Formula; Space group; Case; Theory; Calculated band gap [eV]; measured
1T-SnSe2; -; +1.5% strain applied along the [1-100] axis; HSE12; 1.46; unstrained SnSe2 (P-3m1): band gap = 1.0 eV
HfSn2GeO8; C2/m; -; PBE0; 4.52; -
ordered BeTe0.75Se0.25; Amm2, #38; +3% (010) biaxial strain; DFT (LDA); 1.85; -
gamma-WO3; -; 5 GPa; AM05; 2.07; WO3 (P21/c): band gap = 2.8 eV (n-type)
hcp Fe; -; -; r²SCAN-L; 0.00; Fe (Im-3m): band gap = 0 eV (a metal, no gap)
Cs2LiInF6; P-3m1, #164; sheared by +2.25% between the [11-20] and [0001] axes; hybrid DFT (HSE06); 7.72; -
RbIF2; P6_3/mmc, #194; -; hybrid DFT (HSE06); 3.44; -
GaB2N2P; I-4m2, #119; -0.5% (110) biaxial strain; SCAN; 1.17; -
AgAu2PSe4; I222, #23; 1.5 GPa; mBJ; 1.16; -
YSc2Al3N6; P3m1, #156; -; DFT (LDA); 0.00; -
Hf2TiCN2; Imm2, #44; -; DFT (LDA); 0.00; -
Hf2N2S; P-3m1, #164; -; revM06; 3.36; -